formula  space group  case  method  result  measured
V2GaC MAX phase  -  (0001) in-plane biaxial strain of +2%, no out-of-plane cell relaxation  TASK  average DOS within approximately ±0.2 eV of the Fermi level 0.564 states/eV per atom  -
tetragonal RuCo6Ni  P4/mmm  -  r2SCAN meta-GGA  average DOS within approximately ±0.2 eV of the Fermi level 0.860 states/eV per atom; near-E_F spin polarization -59.95 %; shear modulus (VRH average) 84.65 GPa; polycrystalline Young's modulus (Hill) 223.8 GPa; elastic constant C11 263.4 GPa; elastic constant C12 171.9 GPa  -
γ′-trinickel aluminide  -  (001)-plane biaxial strain: -2%  DFT (PBEsol)  average DOS within approximately ±0.2 eV of the Fermi level 0.928 states/eV per atom; ⟨v_F⟩ 2.340 10⁵ m/s; near-E_F spin polarization -33.37 %; highest spin magnetic moment among all atomic sites 0.229 μ_B; E(ε) − E(0) 7.033 meV atom⁻¹; average of the two in-plane principal stresses (tension taken as positive) -5.238 GPa  unstrained Ni3Al (cubic Cu3Au type (L1_2), Pm-3m): ordered moment = 0.075 μB (for Ni, magnetisation)
monoclinic MnCoPtAu6  Cm  -  DFT (PBEsol)  average DOS within approximately ±0.2 eV of the Fermi level 0.748 states/eV per atom; near-E_F spin polarization -57.95 %; highest spin magnetic moment among all atomic sites 3.963 μ_B  -
monoclinic Ba2CaTaO6  C2/m  (001)-plane biaxial strain: +1%  DFT (PBEsol)  average DOS within approximately ±0.2 eV of the Fermi level 0.974 states/eV per atom; E(ε) − E(0) 1.373 meV atom⁻¹; average of the two in-plane principal stresses (tension taken as positive) 1.592 GPa  -
tetragonal Ti2Nb3Ni5  P4/mmm  -  HSE06 hybrid DFT  average DOS within approximately ±0.2 eV of the Fermi level 0.629 states/eV per atom  -
hexagonal ZrGe2 (zirconium digermanide)  P6222  -  r2SCAN meta-GGA  average DOS within approximately ±0.2 eV of the Fermi level 0.388 states/eV per atom  -
tetragonal NaFe2Sb2  I4/mmm  ε_[100] = +1.6%, uniaxial  AM05  average DOS within approximately ±0.2 eV of the Fermi level 0.492 states/eV per atom; near-E_F spin polarization 7.84 %; highest spin magnetic moment among all atomic sites 2.097 μ_B  -